crystal & space group & case & theory & remark & result & experiment \\
\hline
Nd6C5O6 & P-1 & - & r²SCAN & 4f moments left out & net magnetization 0.0 μB per atom & - \\
CsRbBeSiTe4 & C2, #5 & - & r2SCAN+rVV10 & - & volume 36 Å^3/atom & - \\
AgTa2Se4 & Pmc21 & - & r²SCAN & - & E_form -0.8 eV/atom & - \\
dizinc titanate & I-42d, #122 & (110) slab & HSE06, as a correction to r2SCAN+rVV10 & about 1.4 eV less on a face of like energy & HSE06 ionization potential 9.43 eV; E_vac − EC (HSE06) 4.41 eV & - \\
RuSiTe & P21/c & - & r2SCAN+rVV10 & - & volume 19 Å^3/atom & - \\
SrGaThTaN3 & Cmcm, #63 & - & r²SCAN & - & E_surf for the lowest-energy termination of the most easily formed face 0.80 J/m²; Φ (lowest-energy face, lowest-energy termination) 1.51 eV & - \\
Cu3Ga4Se8 & Pm, #6 & - & r2SCAN+rVV10 & - & shear elastic modulus 25 GPa; modulus of elasticity in tension 65 GPa & - \\
BaPbS2 & P21/c & - & HSE06 & - & theoretical bandgap energy 2.2 eV & - \\
BaThSbS & P4/nmm & - & r2SCAN+rVV10 & - & ρ_calc 6.75 g/cm³; decomposition energy ΔEd (compound minus competing phases) 12 meV atom⁻¹; cohesive energy of the solid 5.37 eV/atom; electronic DOS g(EF) 0.41 per eV per atom & - \\
Ga(NO2)3 & R-3c & - & HSE06 & - & theoretical smallest direct band-gap energy Eg,dir 4.66 eV & - \\
NdInSbN & P63mc & - & HSE06 & - & ρ_calc 6.71 g/cm³; decomposition energy ΔEd (compound minus competing phases) 155 meV atom⁻¹ & - \\
SbB3O6 & R3 & - & HSE06 & - & net magnetization 0.0 μB per atom & - \\
LiAs3O8 & P2_1/c, #14 & - & r2SCAN+rVV10 & - & bulk modulus B 181 GPa & - \\
Ca2VN3 & C2/c, #15 & - & r²SCAN & - & volume 14 Å^3/atom & volume = 14.09 Å³/atom (293 K, diffraction) \\
Tb4Zr2N5 & C2/m, #12 & - & r²SCAN & - & E_form -1.8 eV/atom & - \\
SrZr2CN2 & P-3m1 & (0001) surface & r²SCAN & - & work function φ 2.5 eV & - \\
ZrTi2N3 & P-3m1, #164 & (10-12) slab & r²SCAN & - & specific surface energy 1.4 J/m² & - \\
Bi3O2S2I & P4nc, #104 & - & r2SCAN+D4 & - & net magnetization 0.0 μB per atom & - \\
CaZr2C2O & P4/nmm, #129 & - & r²SCAN & - & bulk modulus B 177 GPa & - \\
Rb2PbW3O12 & R32 & - & r²SCAN & - & theoretical bandgap energy 3.0 eV & - \\
CoZn3 & P63/mmc & - & r2SCAN+rVV10 & - & maximum local moment m_max 1.47 Bohr magnetons; net magnetization 0.00 T; absolute value of the spin polarization at EF 0.00 %; E(lowest non-FM order) − E(FM) -75 meV per magnetic atom & - \\
beta-silver aluminum oxide & - & - & r²SCAN & - & volume 13 Å^3/atom & volume = 12.73 Å³/atom (diffraction) \\
La6AgBi5 & C2/m, #12 & (10-1) slab & r²SCAN & - & specific surface energy 0.5 J/m² & - \\
Ba3ScRuAsO4 & P4/nmm & - & r2SCAN+rVV10 & - & volume 20 Å^3/atom & - \\